Computed values

Task: estimate the DFT-PBE result for AlGaN2 (R-3m, rhombohedral) (ε_[0001] = +0.8%, uniaxial).
Answer: average volume per atom 9 A^3/atom

Task: estimate the HSE06@PBE result for MgZnO2 (P-6m2) (-1% biaxial strain in the (0001) plane).
Answer: calculated E_g^dir 3.874 eV
Measurements on MgZnO2 (alloy, P63mc) find a band gap of 4.5 eV (film).

Q: What does DFT-r2SCAN give for CMgN2 (R-3m, rhombohedral) ((0001) plane strained biaxially by +2.4%, remaining dimensions unchanged)?
A: The calculated E_g^dir is 5.031 eV.

Q: What does vdW-DF-cx give for fluorite-type CoSi2 (at 5 gigapascals) (remark: without LO-TO splitting)?
A: The highest-frequency Γ mode without LO–TO splitting is 366 cm^-1.

Q: What does DFT-r2SCAN give for Al2C2Ti3W (P3m1, trigonal)?
A: The ΔH_f is -0.7 eV per atom.

Task: estimate the DFT-PBEsol result for GeHfNi (F-43m, cubic).
Answer: Hill-averaged Poisson ratio 0.261, aggregate compressional wave velocity V_P 5.127 km s⁻¹, transverse wave speed c_T in a polycrystalline solid 2.918 km s⁻¹ and elastic Debye temperature θ_D 382.2 K

Task: estimate the DFT-PBE result for geikielite (MgTiO3) (R-3) (at 5 GPa).
Answer: average volume per atom 10 A^3/atom
In the lab, MgTiO3 (R-3) at ambient pressure shows a volume of 10.25 Å³/atom (diffraction).

Q: What does PET-OMAD-S (machine-learned potential) give for BiS2Tl (R-3m, rhombohedral)?
A: The C44 is 28.98 GPa, the Hill-averaged Poisson ratio is 0.284, the aggregate compressional wave velocity V_P is 3.077 km s⁻¹, the transverse wave speed c_T in a polycrystalline solid is 1.691 km s⁻¹ and the elastic Debye temperature θ_D is 189.3 K.